| compound | space group | system | lab value | method | remark | result |
|---|---|---|---|---|---|---|
| In4AsBi3 | Pmm2 | - | - | N12 | - | volume 36.0 Å³ per atom |
| monoclinic ScNbO4 | #12 | biaxially strained by +1.6% in the (001) plane | - | r2SCAN+D3(BJ)-ATM | - | energy relative to the unstrained cell 7.666 meV/atom; mean in-plane stress, positive in tension 5.463 GPa |
| Hf2Zr3TaCu2 | I4mm | - | - | r2SCAN+SOC | - | formation energy -0.01 eV per atom |
| monoclinic TiTe3 | #11 | under 4 GPa | - | HSE06+D3(BJ) | - | lowest optical phonon at the zone centre (negative if imaginary) 48.91 cm⁻¹ |
| trigonal Ba2SeH2 | #164 | - | - | BEEF-vdW | - | bulk modulus 29 GPa |
| monoclinic NaO3 | #4 | - | - | DFT (PBEsol) | without LO-TO splitting | highest zone-center phonon frequency 1066 cm⁻¹ |
| cubic LiTaPtZn | #216 | - | - | DFT (PBEsol) | without LO-TO splitting | highest zone-center phonon frequency 424 cm⁻¹ |
| MgAl2O4 spinel | - | uniaxial [111] strain of +2.4% | unstrained MgAl2O4 (cubic spinel, Fd-3m): highest zone-centre phonon 768 cm⁻¹ (single crystal, confocal Raman) | DFT (r2SCAN) | without LO-TO splitting | highest zone-center phonon frequency 757 cm⁻¹ |
| trigonal Al6PAs3Sb2 | #156 | - | - | PET-OMat-S (machine-learned potential) | - | elastic constant C44 27.41 GPa; Poisson's ratio (Hill average) 0.267; Vickers hardness (empirical estimate) 5.012 GPa; longitudinal speed of sound in a polycrystal 5.362 km/s; transverse speed of sound in a polycrystal 3.022 km/s; elastic Debye temperature 341.5 K |
| Ni4NbWAl6 | C2/m | - | - | DFT (r2SCAN) | - | volume 13.3 Å³ per atom |
| o-HfO2 | #29 | under 10 GPa | HfO2 (monoclinic, P21/c) at ambient pressure: band gap 5.8 eV | hybrid DFT (HSE06) | - | calculated band gap 6.20 eV |
| PdPt2Sn4 | Cm | - | - | DFT (PBEsol) | - | formation energy -0.52 eV per atom |